DFT results

Ta11Cr (space group Cmmm), at 16 GPa by r²SCAN => lattice parameter along the a axis 4.521 Å, b-axis lattice constant 13.56 Å, unit cell dimension c 6.422 Å, theoretical density 17.22 g/cc, average nearest-neighbor distance 2.728 Å, shortest Cr–neighbor distance in the first coordination shell 2.689 Å
monoclinic BaAuAg (space group #12) by r²SCAN => lattice parameter along the a axis 11.93 Å, b-axis lattice constant 4.862 Å, unit cell dimension c 8.371 Å, theoretical density 8.483 g/cc, average nearest-neighbor distance 3.016 Å, conventional unit-cell parameter β 134.5 °
α-Sn (space group #227) by r²SCAN => lattice parameter along the a axis 6.565 Å, theoretical density 5.573 g/cc, average nearest-neighbor distance 2.843 Å; vs lab value: a = 6.489 Å (gray, 298 K), density = 5.77 g/cm³ (α (gray tin, diamond cubic))
Mg2Ge2Se3Te3 (space group Cm), +2% biaxial strain in the (001) plane by r2SCAN+rVV10 => lattice parameter along the a axis 17.50 Å, b-axis lattice constant 4.152 Å
orthorhombic SrCaIrPtSn4 (space group #38) by r²SCAN => lattice parameter along the a axis 7.646 Å, b-axis lattice constant 4.372 Å, unit cell dimension c 11.31 Å, theoretical density 8.696 g/cc, average nearest-neighbor distance 2.844 Å, shortest Sr–neighbor distance in the first coordination shell 3.130 Å
UN2O4Br4 (space group P-1) by r2SCAN+D3(BJ) => lattice parameter along the a axis 5.610 Å, b-axis lattice constant 6.894 Å, unit cell dimension c 6.930 Å, theoretical density 4.316 g/cc, average nearest-neighbor distance 1.888 Å, shortest N–neighbor distance in the first coordination shell 1.102 Å
monoclinic NiPtBi3 (space group #11), at 2 GPa by r²SCAN => lattice parameter along the a axis 7.557 Å, b-axis lattice constant 4.012 Å, unit cell dimension c 7.591 Å, theoretical density 12.80 g/cc, average nearest-neighbor distance 2.719 Å, shortest Pt–neighbor distance in the first coordination shell 2.796 Å
KMnBiCl6 (space group P312), no spin by r²SCAN => lattice parameter along the a axis 6.691 Å, theoretical density 3.321 g/cc, average nearest-neighbor distance 2.494 Å
orthorhombic Cu2CdGeS2Te2 (space group #40), (100) in-plane biaxial strain of +0.8% by r²SCAN => lattice parameter along the a axis 7.979 Å, b-axis lattice constant 8.382 Å, unit cell dimension c 11.61 Å, theoretical density 5.402 g/cc, average nearest-neighbor distance 2.430 Å, shortest Ge–neighbor distance in the first coordination shell 2.335 Å
monoclinic ordered PbS0.25Se0.5Te0.25 (space group #10) by r²SCAN => lattice parameter along the a axis 7.621 Å, b-axis lattice constant 4.402 Å, unit cell dimension c 7.624 Å, theoretical density 7.896 g/cc, average nearest-neighbor distance 3.079 Å, conventional unit-cell parameter β 109.5 °
WNi2 (space group Cmcm), -2% biaxial strain in the (001) plane by r²SCAN => lattice parameter along the a axis 2.552 Å, b-axis lattice constant 13.16 Å, unit cell dimension c 4.227 Å, theoretical density 14.09 g/cc, average nearest-neighbor distance 2.523 Å, shortest W–neighbor distance in the first coordination shell 2.526 Å
hexagonal Ni6In2SnSb (space group #187) by r²SCAN => lattice parameter along the a axis 4.157 Å, unit cell dimension c 10.30 Å, theoretical density 8.862 g/cc, average nearest-neighbor distance 2.480 Å
rhombohedral ordered Hg0.25Zn0.75S0.75Te0.25 (space group #160) by r²SCAN => lattice parameter along the a axis 3.981 Å, unit cell dimension c 40.30 Å, theoretical density 5.589 g/cc, average nearest-neighbor distance 2.411 Å
orthorhombic TaMoIr2Co4 (space group #65), +0.75% axial strain in the [001] direction by PBEsol => lattice parameter along the a axis 7.259 Å, b-axis lattice constant 7.393 Å, unit cell dimension c 3.728 Å, theoretical density 14.89 g/cc, average nearest-neighbor distance 2.571 Å, shortest Co–neighbor distance in the first coordination shell 2.553 Å
Sc3CoAg2 (space group P4/mmm), +1.5% biaxial strain in the (001) plane by PBEsol => lattice parameter along the a axis 3.231 Å, unit cell dimension c 10.30 Å, theoretical density 6.326 g/cc, average nearest-neighbor distance 2.824 Å, shortest Co–neighbor distance in the first coordination shell 2.723 Å, longest Co–neighbour distance in the first coordination sphere 2.723 Å
monoclinic AlAu3O6 (space group #12), -1% axial strain in the [010] direction by HSE06 => lattice parameter along the a axis 9.145 Å, b-axis lattice constant 6.039 Å, unit cell dimension c 4.423 Å, theoretical density 9.706 g/cc, average nearest-neighbor distance 1.924 Å, shortest Al–neighbor distance in the first coordination shell 1.878 Å
rhombohedral V3PO7 (space group #160), parallel magnetic moments by PBEsol => lattice parameter along the a axis 8.028 Å, unit cell dimension c 6.810 Å, theoretical density 3.877 g/cc, average nearest-neighbor distance 1.726 Å
orthorhombic LaZn4Ga2 (space group #65), at 5 GPa by r²SCAN => lattice parameter along the a axis 4.161 Å, b-axis lattice constant 13.86 Å, unit cell dimension c 4.132 Å, theoretical density 7.525 g/cc, average nearest-neighbor distance 2.591 Å, shortest La–neighbor distance in the first coordination shell 3.182 Å
rhombohedral ordered In2.5Al0.5As0.5P3.5 (space group #160), (0001) in-plane biaxial strain of -1% by r²SCAN => lattice parameter along the a axis 4.150 Å, unit cell dimension c 67.98 Å, theoretical density 4.387 g/cc, average nearest-neighbor distance 2.473 Å, shortest As–neighbor distance in the first coordination shell 2.326 Å, longest As–neighbour distance in the first coordination sphere 2.406 Å
hexagonal Ti2ZrRuN4 (space group #187), at 3 GPa by r²SCAN => lattice parameter along the a axis 2.970 Å, unit cell dimension c 10.86 Å, theoretical density 6.888 g/cc, average nearest-neighbor distance 2.136 Å, shortest Ru–neighbor distance in the first coordination shell 2.275 Å, longest Ru–neighbour distance in the first coordination sphere 2.275 Å
UVC2 (space group Pnma), +0.75% uniaxial strain along [001] by r²SCAN => lattice parameter along the a axis 5.542 Å, b-axis lattice constant 3.182 Å, unit cell dimension c 10.81 Å, theoretical density 10.90 g/cc, average nearest-neighbor distance 2.150 Å, shortest C–neighbor distance in the first coordination shell 2.058 Å; vs lab value: UVC2 (Pnma): a = 5.523, b = 3.25, c = 10.714 Å (on the paper's own axes)
orthorhombic Rb3ReO4 (space group #44), +2.4% axial strain in the [001] direction by PBEsol => lattice parameter along the a axis 6.384 Å, b-axis lattice constant 9.057 Å, unit cell dimension c 6.123 Å, theoretical density 4.752 g/cc, average nearest-neighbor distance 2.159 Å, ⟨ε⊥⟩ -0.338 %
trigonal ordered Sc0.125Al0.75Ga0.125N (space group #156), +1.2% axial strain in the [0001] direction by r²SCAN => lattice parameter along the a axis 3.149 Å, unit cell dimension c 20.63 Å, theoretical density 3.641 g/cc, average nearest-neighbor distance 1.914 Å, shortest Sc–neighbor distance in the first coordination shell 2.006 Å, longest Sc–neighbour distance in the first coordination sphere 2.173 Å
monoclinic ScBr2I (space group #12), (001) in-plane biaxial strain of +1.2% by HSE06+D3 => lattice parameter along the a axis 6.848 Å, b-axis lattice constant 12.41 Å, unit cell dimension c 6.948 Å, theoretical density 3.886 g/cc, average nearest-neighbor distance 2.715 Å, shortest I–neighbor distance in the first coordination shell 2.887 Å
rhombohedral Y2Zn17 (space group #166), (0001) in-plane biaxial strain of -1.2% by r²SCAN => lattice parameter along the a axis 8.760 Å, unit cell dimension c 13.03 Å, theoretical density 7.418 g/cc, average nearest-neighbor distance 2.587 Å, shortest Zn–neighbor distance in the first coordination shell 2.492 Å, longest Zn–neighbour distance in the first coordination sphere 3.096 Å; vs lab value: unstrained Y2Zn17 (R-3m): a = 8.971, c = 13.139 Å (single crystal, single-crystal diffraction)
Mg2Zn2SiGeO8 (space group Cm), at 12 GPa by PBEsol => lattice parameter along the a axis 10.19 Å, b-axis lattice constant 5.747 Å, unit cell dimension c 6.165 Å, theoretical density 4.839 g/cc, average nearest-neighbor distance 1.777 Å, shortest Mg–neighbor distance in the first coordination shell 1.881 Å
hexagonal PbS (space group #186), (0001) in-plane biaxial strain of -2% by r2SCAN+rVV10 => lattice parameter along the a axis 3.899 Å, unit cell dimension c 17.77 Å, theoretical density 6.792 g/cc, average nearest-neighbor distance 2.667 Å, shortest Pb–neighbor distance in the first coordination shell 2.667 Å, longest Pb–neighbour distance in the first coordination sphere 2.667 Å; vs lab value: unstrained PbS (Fm-3m): density = 7.5 g/cm³ (300 K)
W2Au10Zn3Pd (space group Amm2), -0.5% biaxial strain in the (001) plane by r²SCAN => lattice parameter along the a axis 5.900 Å, b-axis lattice constant 7.607 Å, unit cell dimension c 11.73 Å, theoretical density 16.66 g/cc, average nearest-neighbor distance 2.767 Å, shortest Au–neighbor distance in the first coordination shell 2.752 Å
NbW2S5Te (space group Cm), -1% biaxial strain in the (010) plane by r2SCAN+D3(BJ) => lattice parameter along the a axis 12.60 Å, b-axis lattice constant 3.306 Å, unit cell dimension c 9.869 Å, theoretical density 7.128 g/cc, average nearest-neighbor distance 2.439 Å, shortest W–neighbor distance in the first coordination shell 2.378 Å
In2Ga4TeS3Se2 (space group Cm) by HSE06+D3 => lattice parameter along the a axis 17.12 Å, b-axis lattice constant 3.809 Å, unit cell dimension c 10.10 Å, theoretical density 4.666 g/cc, average nearest-neighbor distance 2.445 Å, conventional unit-cell parameter β 105.8 °
MgZn3Se4 (space group Cm), Cm order with 42% unlike pairs by HSE06 => lattice parameter along the a axis 4.071 Å, b-axis lattice constant 7.061 Å, unit cell dimension c 7.815 Å, theoretical density 4.644 g/cc, average nearest-neighbor distance 2.480 Å
Ti2NbVSi4 (space group Pmmm), -3% biaxial strain in the (010) plane by r²SCAN => lattice parameter along the a axis 3.411 Å, b-axis lattice constant 4.501 Å, unit cell dimension c 7.241 Å, theoretical density 5.256 g/cc, average nearest-neighbor distance 2.466 Å, shortest Si–neighbor distance in the first coordination shell 2.443 Å